Simulation summary

Formula; Symmetry; Case; Method; Remark; Result; expt.
Pb2AsNbO6; Pmm2; -; PBEsol; -; volume 14 Å³/atom; -
Ge₂CO₆; C2; -; LDA; -; effective mass of electrons 0.52 m0; -
InB2N3; C2/m; -; rev-vdW-DF2; -; volume 10 Å³/atom; -
PbCaFeNbO₆; F-43m; -; PBE; -; magnetic moment per atom 0.5 μ_B/atom; -
copper tungsten sulfide; P-42m; -1.5% biaxial strain in the (001) plane; PBE+D3(BJ); -; volume 20 Å³/atom; -
ordered In₀.₅Ga₀.₅N; P3m1; at 6 GPa; PET-MAD-S 1.6 (machine-learned potential); -; volume 13 Å³/atom; -
ordered Mg₀.₅Zn₀.₅F₂; Cmmm; -; PBEsol+D3(BJ); -; volume 11 Å³/atom; -
GaAl3S6; R3; -0.8% biaxial strain in the (0001) plane; HSE06+D3(BJ); -; theoretical direct band gap 3.032 eV; -
B1 iron(II) oxide; -; -; LDA; -; volume 9 Å³/atom; volume 10.12 Å³/atom (298 K, diffraction)
K₅Cr₈O₁₆; P-1; -; PBE+U; -; "a-axis lattice constant 6.035 Å; lattice parameter b 7.509 Å; c 9.071 Å"; -
aluminum tantalate; P-4m2; -; PBE; -; theoretical band gap E_g 3.0 eV; -
trigonal selenium; P3₁21; -; LDA; doubtful: it relaxed to a cell whose proportions differ from the given one's by over 8%; "G_VRH 25.46 GPa; VRH-averaged elastic modulus E 62.72 GPa; elastic stiffness constant C11 52.52 GPa; elastic stiffness constant C12 14.71 GPa; elastic stiffness constant C13 37.03 GPa"; shear modulus 9.2 GPa (hexagonal, 300 K, Voigt-Reuss-Hill average of measured single-crystal constants), Young's modulus 24 GPa, C11 18.7 GPa (hexagonal, single crystal, 300 K), C12 7.1 GPa (hexagonal, single crystal, 300 K), C13 26.2 GPa (hexagonal, single crystal, 300 K)
YNbO4; P21; -3% biaxial strain in the (001) plane, other dimensions held; r²SCAN; -; "hole conductivity effective mass (directional harmonic mean) 1.933 m0; elastic strain energy 31.25 meV atom⁻¹; direction-averaged in-plane stress σ_ip (positive for tension) -14.22 GPa"; -
LiTi₂O₄ spinel; -; +1.5% biaxial strain in the (001) plane; PET-MAD-S 1.6 (machine-learned potential); -; volume 11 Å³/atom; unstrained LiTi2O4 (Fd-3m): volume 10.55 Å³/atom (diffraction)
ordered W₀.₅Mo₀.₅Se₂; -; nanosheet, +3% biaxial strain in its plane; r²SCAN; -; effective mass of electrons 0.36 m0; -
paraelectric lithium niobate; R-3c; -; PBEsol; without LO-TO splitting; highest Γ-point phonon frequency 873 cm^-1; LiNbO3 (R-3): highest zone-centre phonon 738 cm⁻¹ (powder, Raman scattering)